r2SCAN+rVV10 gives Y₆RuBr₁₀ (P1̄, no. 2) a V/N of 31 Å³ per atom. r2SCAN meta-GGA predicts that La₃Pt (Pnma, no. 62) has a V/N of 32 Å³ per atom. r2SCAN meta-GGA predicts that Y₄RhPd₃ (Pmm2, no. 25) has a V/N of 22 Å³ per atom. r2SCAN meta-GGA predicts that WPd2Cu (P4/mmm) has a V/N of 14 Å³ per atom. r2SCAN+rVV10 gives TaNbCS₂ (P3m1, no. 156) a V/N of 16 Å³ per atom. r2SCAN meta-GGA predicts that BaPdAuGaSn (P4/nmm, no. 129) has a V/N of 24 Å³ per atom. r2SCAN meta-GGA gives CeP₂ (P2₁/c, no. 14) a V/N of 22 Å³ per atom. r2SCAN meta-GGA gives Cs₂BiWO₄(PO₄) (Ibca, no. 73) a V/N of 19 Å³ per atom. As measured, it has a volume of 18.49 Å³/atom (293 K, diffraction). r2SCAN meta-GGA predicts that Mg₄Ag₂Zn₃ (P3̄m1, no. 164) has a V/N of 17 Å³ per atom. r2SCAN+rVV10 gives K₂Ge₃Br₈ (C2/m, no. 12) a V/N of 33 Å³ per atom. r2SCAN meta-GGA gives Np2AsH2S (P-3m1) a V/N of 17 Å³ per atom. r2SCAN+rVV10 predicts that C₁₈H₁₄Cl₄N₂O₆ (P1̄, no. 2) has a V/N of 11 Å³ per atom. Experimentally, it has a volume of 11.39 Å³/atom (296 K, diffraction). r2SCAN meta-GGA predicts that Hf₃Ni₇P₄ (C2/m, no. 12) has a V/N of 13 Å³ per atom. r2SCAN+rVV10 predicts that KLaGa₂I₆ (R3, no. 146) has a V/N of 43 Å³ per atom. r2SCAN+rVV10 gives K₃CePa₃Se₈ (R3̄m, no. 166) a V/N of 31 Å³ per atom. r2SCAN meta-GGA gives Sc₃Fe₄Si₄ (Immm, no. 71) a V/N of 15 Å³ per atom. r2SCAN+U gives CaFe₂(HPO₄)(PO₄)₂ (P2₁/c, no. 14) a V/N of 11 Å³ per atom. r2SCAN+rVV10 predicts that CsRb₂InSb₂ (Ibam, no. 72) has a V/N of 44 Å³ per atom. r2SCAN+U+rVV10 predicts that TlMn₃Br₈ (R3̄m, no. 166) has a V/N of 29 Å³ per atom. r2SCAN meta-GGA predicts that TaRh₂Pt₃ (Fddd, no. 70) has a V/N of 15 Å³ per atom. r2SCAN meta-GGA gives Zr₂PtZn (Amm2, no. 38) a V/N of 19 Å³ per atom. r2SCAN+rVV10 gives Ca₂ZnBiAs (P2₁/m, no. 11) a V/N of 28 Å³ per atom. r2SCAN+rVV10 gives DyH2Br (R-3m) a V/N of 15 Å³ per atom. r2SCAN+rVV10 gives YScTe₂ (Imm2, no. 44) a V/N of 27 Å³ per atom. r2SCAN+rVV10 gives La2AgInSe5 (Pnma) a V/N of 25 Å³ per atom. r2SCAN+rVV10 predicts that C₁₆H₁₆N₂O₅S (P2₁, no. 4) has a V/N of 9 Å³ per atom. r2SCAN meta-GGA predicts that Sc₃Hf₄ (P6₃/m, no. 176) has a V/N of 23 Å³ per atom. r2SCAN+rVV10 gives CsLiTlSb (R3m, no. 160) a V/N of 35 Å³ per atom. r2SCAN+rVV10 predicts that V2TeSe3 (P-6m2) has a V/N of 22 Å³ per atom. r2SCAN meta-GGA gives La₅Fe₃Ga₂ (I2₁3, no. 199) a V/N of 24 Å³ per atom. r2SCAN+rVV10 predicts that NaTlBeF₄ (P2₁/m, no. 11) has a V/N of 14 Å³ per atom. r2SCAN+U gives LiCuPdF₆ (Pc, no. 7) a V/N of 11 Å³ per atom.